- MnP-type iron monophosphide, +3% equibiaxial strain in (010), other strain components zero: SevenNet-l3i5 (machine-learned potential) E_strain 30.58 meV per atom, average in-plane normal stress (+ tensile, − compressive) 13.48 GPa
- cubic cerium hexaboride (space group #221): DFT-LDA (remark: doubtful) N(E) within ~0.2 eV of E_F 0.766 states/eV per atom, degree of spin polarisation around E_F 61.14 %
- tetragonal C3Si (space group #115), -2% isotropic strain within the (001) plane: GGA-PBEsol static dielectric constant ε_0 9.0
- AgBiGe2P4 (space group I-4): SevenNet-0 (machine-learned potential) cell volume per atom 23.9 Å³ per atom
- tetragonal CsPbIF2 (space group #123): GGA-PBEsol hole effective mass m_h* harmonically averaged over directions 0.262 m0
- 3C-silicon carbide (space group #216): GGA-PBEsol (remark: without LO-TO splitting) highest phonon wavenumber at q = 0 (without LO–TO splitting) 786 1/cm; vs experiment: highest zone-centre phonon 797.5 cm⁻¹ (3C (zinc blende), 292 K, FTIR reflectance)
- NiCoB2 (space group Pmn21): DFT-LDA calculated band gap 0.00 eV
- hexagonal Ti4CdAlC2 (space group #187), +0.8% isotropic strain within the (10-10) plane: GGA-PBEsol lattice constant c 14.11 Å, mass per unit volume 5.162 g/cm3, mean NN distance 2.308 Å, smallest first-neighbour distance of cadmium 3.048 Å, longest Cd bond length in the first coordination shell 3.074 Å, lattice strain perpendicular to the (10-10) planes -0.378 %
- hexagonal yttrium chloride (space group #176), uniaxial strain ε = -1.6% along [0001]: GGA-PBEsol electron effective mass m* 1.20 m0
- hexagonal K5LiSe3 (space group #189), P = 2 GPa: GGA-PBE cell volume per atom 32.0 Å³ per atom
- cubic cuprous oxide (space group #224): HSE calculated minimum direct energy gap 2.221 eV; vs experiment: band gap 2.0 eV (cuprite)
- hexagonal MoReS4 (space group #187): r2SCAN+D3(BJ) calculated band gap 0.00 eV
- hexagonal zirconium nitride (space group #194), -1.5% isotropic strain within the (0001) plane: GGA-PBE N(E) within ~0.2 eV of E_F 0.287 states/eV per atom, E_strain 10.14 meV per atom, average in-plane normal stress (+ tensile, − compressive) -8.661 GPa
- monoclinic ScCu2AlO4 (space group #12): SevenNet-l3i5+D3(BJ) (machine-learned potential) E_form -2.19 eV/atom
- rhombohedral bismuth telluride (space group #166): PBE+D3(BJ) calculated minimum direct energy gap 0.250 eV; vs experiment: smallest direct gap 0.18 eV
- ZnInAlS4 (space group I-4), on the lattice of ZnGaAlS4: DFT-LDA calculated minimum direct energy gap 2.171 eV